Simulation summary

[DFT (PBE)] Hf2NbO6 (P-3m1), -1.2% uniaxial strain along [0001]: average Poisson strain = 0.474 %
[DFT (PBE)] tetragonal FePtNi₆ (#123): magnetization M = 0.86 μB per atom
[DFT (PBEsol)] tetragonal BaPd₂Sb₂ (#123), (001) biaxial strain, ε = -2%: volume = 24.2 Å3/atom
[DFT (PBE)] monoclinic Pt₄Zn₃Ge₃ (#10): mean density of states in a window of roughly ±0.2 eV centred on EF = 0.276 states/eV per atom
[HSE06@PBE] LaBiGa2O6 (P-3m1): calculated energy band gap = 3.25 eV
[r2SCAN meta-GGA] ZrSiO4 (F-43m): volume = 23.4 Å3/atom [lab value: ZrSiO4 (I41/amd): volume = 10.99 Å³/atom (diffraction)]
[DFT-LDA] FeSi-type RuSi: calculated Eg (direct) = 0.313 eV [lab value: band gap = 0.31 eV (activated resistivity)]
[PET-OMAD-S (machine-learned potential)] trigonal InAl₅N₆ (#156), (0001) biaxial strain, ε = -1.6%: energy difference ΔE with respect to the unstrained lattice = 7.328 meV atom⁻¹, mean biaxial stress (tension positive) = -6.692 GPa
[DFT-LDA] SnO (Pmn21), -2% biaxial strain in the (010) plane: directionally averaged hole effective mass (harmonic mean) = 0.801 m_0, energy difference ΔE with respect to the unstrained lattice = 4.128 meV atom⁻¹, mean biaxial stress (tension positive) = -1.942 GPa
[SevenNet-l3i5 (machine-learned potential)] cubic ordered Mo₃Al₀.₅In₀.₅ (#200): volume = 16.1 Å3/atom
[SevenNet-l3i5 (machine-learned potential)] orthorhombic Al₂PbSnO₆ (#25): frequency of the lowest Γ-point optical mode (negative values denote imaginary frequencies) = -291.5 cm^-1
[DFT (PBEsol)] Y2CoNiO6 (P4mm): volume = 10.4 Å3/atom
[r2SCAN meta-GGA] ScIn2N3 (Cmc21), +0.5% uniaxial strain along [001]: energy difference ΔE with respect to the unstrained lattice = 0.121 meV atom⁻¹, uniaxial stress (tension positive) = 0.627 GPa
[LAK] MgZnCl4 (P-4m2), -1% uniaxial strain along [110] (remark: doubtful): directionally averaged hole effective mass (harmonic mean) = 1.754 m_0
[PET-OMat-S (machine-learned potential)] orthorhombic TiSnO₄ (#65): volume = 11.7 Å3/atom
[MACE-MPA-0 (machine-learned potential)] hexagonal VN (#186) (remark: doubtful: it relaxed to a cell whose proportions differ from the given one's by over 8%): energy relative to the rock-salt phase = 126.8 meV atom⁻¹